DFT results

compound, space group, case, theory, remark, result, lab value
rhombohedral Ba2Hg4CdIn, "R-3m, No. 166", -, DFT-r2SCAN, -, net moment 0.0 μB/atom, -
monoclinic PbNiF4, "C2/c, No. 15", -, r2SCAN+U, -, net moment 0.0 μB/atom, -
tetragonal Li2UPd2, "I4/mmm, No. 139", -, DFT-r2SCAN, -, volume 17 Å³/atom, -
rhombohedral TlBiS2 (thallium bismuth sulfide), "R-3m, No. 166", -, optB86b-vdW, -, energy of formation -0.5 eV/atom, -
cubic LuNi3S4, "Pm-3n, No. 223", spin-paired calculation, DFT-r2SCAN, -, shear modulus 44.1 GPa; Young's modulus 118 GPa, -
orthorhombic NaCuZrS3, "Cmcm, No. 63", -, r2SCAN+rVV10, -, volume 19 Å³/atom, -
orthorhombic CaB2C4, "Amm2, No. 38", -, DFT-r2SCAN, -, energy of formation -0.3 eV/atom, -
Ni4SnGe3, Pm, -, DFT-r2SCAN, -, net moment 0.0 μB/atom, -
tetragonal Cs2PtH4, "P42/mnm, No. 136", -, DFT-HSE06, -, calculated band gap 4.4 eV, -
orthorhombic Cs2P3, "Fmmm, No. 69", -, HSEsol, -, volume 35 Å³/atom, volume 35.29 Å³/atom (diffraction)
orthorhombic Tl3BaInTe3, "Fmm2, No. 42", -, r2SCAN+rVV10, -, shear modulus 8 GPa; Young's modulus 20 GPa, -
orthorhombic KTh2Te6, "Amm2, No. 38", -, r2SCAN+rVV10, -, net moment 0.0 μB/atom, -
Cr3SiN, Cmcm, -, DFT-r2SCAN, -, density 5.85 g/cm³; cohesive energy 4.39 eV/atom; states at Fermi level 0.497 per eV per atom, -
monoclinic BiNbO4 (bismuth niobate), "Cc, No. 9", -, DFT-PBE, -, volume 15 Å³/atom, BiNbO4 (P-1): volume 13.55 Å³/atom (diffraction)
monoclinic Cs4PtCO3, "Cm, No. 8", -, DFT-HSE06, -, calculated least direct gap 3.05 eV, -
tetragonal NaMgAs, "P4/nmm, No. 129", -, rev-vdW-DF2, -, volume 23 Å³/atom, volume 23.26 Å³/atom (diffraction)
Ba2CuSbO6, Fm-3m, -, DFT-HSE06, -, calculated least direct gap 1.07 eV, -
orthorhombic UFeSi2, "Pnma, No. 62", -, DFT-r2SCAN, -, net moment 0.0 μB/atom, -
monoclinic AgIn2Te3I, "Cm, No. 8", -, r2SCAN+rVV10, -, net moment 0.0 μB/atom, -
orthorhombic Mn3HF5, "Pmn21, No. 31", -, r2SCAN+U, the magnetic order is undecided, largest atomic moment 4.09 μB; magnetisation 0.00 T; lead of parallel spins over the best other order -22 meV per magnetic atom, -
trirutile Cr2MoO6, -, -, r2SCAN+U+rVV10, -, calculated band gap 1.1 eV, -
orthorhombic Ti2AgAu, "Pmm2, No. 25", spin-paired calculation, DFT-r2SCAN, -, shear modulus 47 GPa; Young's modulus 126 GPa, -
VCoB2, Pnma, -, DFT-r2SCAN, -, density 6.37 g/cm³; energy above competing phases 148 meV/atom; cohesive energy 5.90 eV/atom; states at Fermi level 0.49 per eV per atom, -
MoNi, P21/m, no spin, DFT-r2SCAN, -, volume 13 Å³/atom, -